Computed values

With PET-OMat-S+D3(BJ) (machine-learned potential), we obtain for V substituting for W (next to 6 Se) in WSSe (P-6m2) (1 in 12) an energy of substitution of -0.54 eV.
With PBE, we obtain for a (100)-oriented film of ScYN₂ (about 8 Å thick ({110} on the underlying cubic axes), with Ga for the outermost Y) a mean NN distance of 2.064 Å, a distance between the outermost atomic planes of 6.641 Å and a substituent–host nearest-neighbor distance in the film of 1.859 Å.
With r2SCAN+D3(BJ), we obtain for CdPSe₃ (R3̄, #148) a length of lattice vector a of 6.518 Å and a length of lattice vector c of 20.13 Å. Experimentally, it has a = 6.51 Å.
Calculations on a Cl atom occupying a S lattice site in a sheet of NbS₂ (1 in 24) with r2SCAN yield a density of states N(E) averaged over approximately E_F ± 0.4 eV of 0.393 states/eV per atom.
Calculations on WTi₂Si₂Ge₄ (C2, #5) with r2SCAN yield an E_f of -0.28 eV atom⁻¹.
With LDA, we obtain for AuSbTe₂ (R3m, #160) a density of states N(E) averaged over approximately E_F ± 0.4 eV of 0.576 states/eV per atom.
With PBE+U, we obtain for the (112̄0) surface of ZnMgSSe (P3m1, #156) (8.1 Å film) (remark: doubtful: it includes the strain energy of another functional's geometry) a surface energy γ of 0.40 J/m2.
Calculations on a sheet of Ta2WS6 (Cm) (1 layer) with LDA yield a calculated electronic band gap of 0.00 eV.